Sb2TaNbC4 (space group P3m1, #156), 2 + 2 superlattice / DFT-PBE / calculated band gap 0.0 eV
HfZrSnSiO8 (space group I-4m2), 1 + 1 superlattice / HSE06@PBE / calculated band gap 5.4 eV
aluminum gallium arsenide AlGaAs2 (space group P3m1, #156), 3 + 3 superlattice / GLLB-SC / calculated band gap 1.5 eV
Sn4CuAgNiCo (space group Pm, #6), 2 + 2 superlattice / DFT-PBEsol / calculated band gap 0.0 eV
cadmium indium aluminum sulfide CdInAlS4, two-dimensional (2D) nanosheet, two layers, parallel, S over a deeper S / DFT (LDA) / calculated band gap 0.6 eV
AlIn3As2P2 (space group Amm2, #38), 1 + 1 superlattice / r2SCAN+D4 / calculated band gap 0.9 eV
PdNiPt2Ge2Si2 (space group Pm, #6), 1 + 1 superlattice / WC / calculated band gap 0.0 eV
lead hafnium titanium nitride Pb2HfTiN4 (space group Pmc21, #26), 2 + 2 superlattice / PBEsol0 / calculated band gap 3.3 eV
HfTe2 (hafnium ditelluride), two-dimensional (2D) nanosheet, two layers, parallel, Te over Te / PBE+D3(BJ) / calculated band gap 0.0 eV
InS (indium monosulfide), two-dimensional (2D) nanosheet, two layers, parallel, S over S / DFT-HSE06 / calculated band gap 2.4 eV
SnTiS2Te2 (space group P3m1, #156) / r2SCAN+rVV10 / calculated band gap 0.0 eV
PdBrCl (space group Cc, #9), 1 + 1 superlattice / rev-vdW-DF2 / calculated band gap 0.6 eV
HfFeNi (space group Imma), 1 + 1 superlattice / DFT-PBE / calculated band gap 0.0 eV
CaLa intermetallic (space group P4/mmm, #123), 1 + 1 superlattice / DFT-PBE / calculated band gap 0.0 eV
InGa3As2P2 (space group Pm) / DFT-PBE / calculated band gap 0.5 eV
GaSe, sheet, two layers, turned 180°, Se over Ga / PBE+D3(BJ) / calculated band gap 1.5 eV
Zn2TeS (space group P-4m2, #115) / HSE06@PBE / calculated band gap 1.7 eV; vs lab value: ZnS0.5Te0.5 (alloy): band gap 2.36 eV
InAlAsP (space group Pmm2) / GW (G0W0@PBE) / calculated band gap 1.5 eV
HfSTe, two-dimensional (2D) nanosheet, two layers, turned 180°, S over Te / SCAN / calculated band gap 0.0 eV
LaYO3 (lanthanum yttrium oxide) (space group P-3m1, #164), 2 + 2 superlattice / GW (G0W0@PBE) / calculated band gap 5.8 eV
indium aluminum phosphide In3AlP4 (space group Amm2, #38) / HSE06+D3(BJ)-ATM / calculated band gap 1.7 eV; vs lab value: In3AlP4 (alloy, P63mc): band gap 2.05 eV (nanostructure, 300 K, cathodoluminescence)
WSTe, two-dimensional (2D) nanosheet, two layers, turned 180°, S over W / DFT-HSE06 / calculated band gap 0.5 eV
SnPbS2 (space group Pmn21), 2 + 2 superlattice / GW (G0W0@PBE) / calculated band gap 1.3 eV; vs lab value: SnPbS2 (Pnma): optical gap 1.05 eV
MoVSSeTe2 (space group P3m1, #156), 2 + 2 superlattice / DFT-HSE06 / calculated band gap 0.0 eV